DFT results

SSeTe₄Zn₆ (#156) by MS0 (remark: doubtful: it includes the strain energy of another functional's geometry) -> formation energy from the elements -0.50 eV/atom
Cu<sub>2</sub>SnS<sub>2</sub>Te (Imm2, no. 44) by DFT (r2SCAN) -> formation energy from the elements -0.33 eV/atom
Ba2MgN6Ge6O6 (R-3) by DFT (r2SCAN) -> formation energy from the elements -1.17 eV/atom
GaIn<sub>3</sub>P<sub>2</sub>Sb<sub>2</sub> (Amm2, no. 38) by PET-OMAD-S (machine-learned potential) -> formation energy from the elements -0.11 eV/atom
Sr3CaO (Pm-3m) by hybrid DFT (HSE06) (remark: doubtful: it includes the strain energy of another functional's geometry) -> formation energy from the elements -0.92 eV/atom
Rb<sub>2</sub>AgAuCl<sub>5</sub>F (Fmm2, no. 42) by BEEF-vdW (remark: doubtful: it includes the strain energy of another functional's geometry) -> formation energy from the elements -1.30 eV/atom
Mo<sub>2</sub>TaSnS<sub>8</sub> (Amm2, no. 38) by r2SCAN+D3(BJ) (remark: doubtful: it includes the strain energy of another functional's geometry) -> formation energy from the elements -0.71 eV/atom
PtCoGeSi (P4mm, no. 99) by DFT (r2SCAN) -> formation energy from the elements -0.20 eV/atom
CaO<sub>4</sub> (C2/c, no. 15) by optB86b-vdW (remark: doubtful: it includes the strain energy of another functional's geometry) -> formation energy from the elements -1.25 eV/atom
AgZnSbSe2 (P21/m) by WC (remark: doubtful: it includes the strain energy of another functional's geometry) -> formation energy from the elements 0.04 eV/atom
PdAgB<sub>2</sub>F<sub>8</sub> (P-3m1, no. 164) by DFT (r2SCAN) -> formation energy from the elements -2.29 eV/atom
Si<sub>6</sub>S<sub>5</sub> (C2/m, no. 12) by hybrid DFT (HSE06) (remark: doubtful: it includes the strain energy of another functional's geometry) -> formation energy from the elements 0.14 eV/atom
tetragonal AgNdLa$_{2}$ (I4/mmm) by DFT (PBEsol) -> formation energy from the elements -0.09 eV/atom
BaSrTi<sub>2</sub>O<sub>6</sub> (R3m, no. 160) by DFT (PBEsol) -> formation energy from the elements -3.24 eV/atom
Lu2NiGa (P4/mmm) by DFT (PBEsol) -> formation energy from the elements -0.53 eV/atom
V<sub>2</sub>AlC (R3m, no. 160) by DFT (r2SCAN) -> formation energy from the elements -0.60 eV/atom [experimental value: V2AlC (P63/mmc): formation enthalpy = -188 kJ/mol (give or take 0.037, at 298 K, from a reaction's equilibrium temperature)]
Pb<sub>2</sub>HgZnS<sub>4</sub> (R3m, no. 160) by DFT (r2SCAN) -> formation energy from the elements -0.47 eV/atom
ScB2C (Pmma) by PET-OMat-S (machine-learned potential) -> formation energy from the elements -0.47 eV/atom
InGaB2As4 (Cm) by PET-MAD-S 1.6 (machine-learned potential) -> formation energy from the elements -0.06 eV/atom
LaPtAuPb<sub>2</sub> (P4/nmm, no. 129) by hybrid DFT (HSE06) (remark: doubtful: it includes the strain energy of another functional's geometry) -> formation energy from the elements -0.62 eV/atom
CoCN<sub>2</sub> (P6<sub>3</sub>/mmc, no. 194) by SevenNet-l3i5 (machine-learned potential) -> formation energy from the elements 0.28 eV/atom
SrBiF<sub>5</sub> (Immm, no. 71) by PET-MAD-S 1.6 (machine-learned potential) -> formation energy from the elements -3.18 eV/atom
Mn<sub>2</sub>CoGe (P4/mmm, no. 123) by DFT (PBEsol) -> formation energy from the elements -0.13 eV/atom
Au2HgSiS2Se2 (Fmm2) by hybrid DFT (HSE06) -> formation energy from the elements -0.22 eV/atom
BaCaAsH (P6<sub>3</sub>mc, no. 186) by PBEsol+D3 -> formation energy from the elements -0.92 eV/atom
RhPt<sub>5</sub> (Cmmm, no. 65) by DFT (r2SCAN) -> formation energy from the elements -0.01 eV/atom
K<sub>2</sub>HgSnS<sub>4</sub> (C2, no. 5) by hybrid DFT (HSE06) (remark: doubtful: it relaxed to a cell whose proportions differ from the given one's by over 8%) -> formation energy from the elements -0.81 eV/atom
Cu2HgPbSe2Te2 (C2) by DFT (PBEsol) -> formation energy from the elements -0.12 eV/atom
Hf4TaC5 (I4/m) by MS0 (remark: doubtful: it includes the strain energy of another functional's geometry) -> formation energy from the elements -0.89 eV/atom
CaSbS<sub>3</sub> (R-3, no. 148) by DFT-LDA (remark: doubtful: it includes the strain energy of another functional's geometry) -> formation energy from the elements -0.92 eV/atom
Rh<sub>4</sub>Ni<sub>3</sub> (Cm, no. 8) by DFT (r2SCAN) -> formation energy from the elements 0.03 eV/atom
Ti<sub>2</sub>CSn (Ama2, no. 40) by hybrid DFT (HSE06) (remark: doubtful: it includes the strain energy of another functional's geometry) -> formation energy from the elements 0.29 eV/atom